First-principles data

- HfTiSi2 (Pmn21, No. 31), (100) facet, 5.6-Å-thick slab: PET-OMat-S (machine-learned potential) surface energy σ 1.82 J/m^2
- TiSiC2 (Cm, No. 8): r²SCAN formation enthalpy -0.25 eV/atom
- clinopyroxene MgGeO3, (001) facet, 5.1-Å-thick slab: GGA-PBEsol (remark: doubtful: the cells may differ in a second way, such as a distortion that only some of them made, so their differences needn't come from the stated change) valence band maximum below the vacuum level 6.69 eV
- Al12P9Sb2As (Cm), neutral P vacancy (site 4 of 6), 24-atom cell, from the pure elements: LDA (remark: doubtful) formation energy 4.14 eV
- β-Co, (110) facet, 3.7-Å-thick slab: GGA-PBEsol average nearest-neighbor distance 2.302 angstrom, distance between the top and bottom atomic planes of the slab 2.253 angstrom, shortest interatomic distance 2.253 angstrom
- Sr2ZrTiO6 (Fm-3m, No. 225): LDA orientationally averaged electronic relative permittivity εr,∞ 5.343, zero-frequency electronic refractive index (directional average) 2.312, linear birefringence (e-ray index minus o-ray index) 0.000
- GaAl3PAs3 (R3m, No. 160), neutral V_As defect (site 2 of 3), 32-atom supercell, referenced to the pure elements: MACE-MPA-0 (machine-learned potential) formation energy 3.43 eV
- Ni, (001) facet, 6.9-Å-thick slab: GGA-PBE (remark: doubtful: it includes the strain energy of another functional's geometry) surface energy σ 2.25 J/m^2 [measured: Ni (Fm-3m): mean surface energy = 1.9 J/m²]
- In3P2Sb (Imm2, No. 44), (010) facet, 12.9-Å-thick slab: GGA-PBEsol theoretical energy gap 0.48 eV
- NbMoN2 (P-6m2, No. 187), neutral C_i defect, 36-atom supercell, referenced to the pure elements: GGA-PBE formation energy 3.56 eV
- RuIr3Ni2Si3 (P3m1), Ag substituting for Ir (next to 3 Ni, 1 Ru and 6 Si), 1 in 12: LDA electronic density of states near the Fermi level (within about 0.4 eV) 0.689 states/eV per atom
- SnS (Pnma), (010) surface, 10.0 Å film: GGA-PBEsol average nearest-neighbor distance 2.545 angstrom, distance between the top and bottom atomic planes of the slab 7.701 angstrom, shortest interatomic distance 2.469 angstrom
- SrCaRu2O6 (I-42m, No. 121): r²SCAN net magnetic moment μ 0.40 μB per atom
- ZnSnSb2 (I-42d), (110) surface, 8.9 Å film: GGA-PBEsol (remark: doubtful: the gap is so narrow that the bands may be crossed or inverted) theoretical energy gap 0.05 eV [measured: bulk ZnSnSb2 (I-42d): band gap = 0.4 eV]
- TlGaSSe (P3m1, No. 156): PBE+D3(BJ) formation enthalpy -0.34 eV/atom
- HfSnS2Se2 (P3m1), neutral S vacancy (next to 3 Hf), 24-atom cell, from the pure elements: PET-OMat-S (machine-learned potential) (remark: doubtful: it includes the strain energy of another functional's geometry) formation energy 3.65 eV
- FeCoNi2 (Pmmm), (110) surface, 6.0 Å film: GGA-PBEsol theoretical energy gap 0.00 eV
- In5GaAl2P6Sb2 (Fmm2, No. 42): GGA-PBEsol volume 25.3 Å^3/atom
- CaGa2C2 (P2/m): GGA-PBE (remark: without LO-TO splitting) highest Γ-point phonon frequency 797 cm-1
- FePt (R-3m), (11-20) surface, 9.4 Å film: EAM (force field) surface energy σ 2.83 J/m^2
- CdMg2ZnSe4 (P-42m, No. 111): GGA-PBE theoretical energy gap 1.56 eV
- half-Heusler LiMgAs, (110) facet, 11.0-Å-thick slab: WC valence band maximum below the vacuum level 4.56 eV
- Ti3C2F (P-4m2, No. 115): GGA-PBEsol electronic density of states near the Fermi level (within about 0.4 eV) 0.757 states/eV per atom
- NbAl12 (Im-3, No. 204), (001) facet, 7.6-Å-thick slab: GGA-PBEsol electronic density of states near the Fermi level (within about 0.2 eV) 0.395 states/eV per atom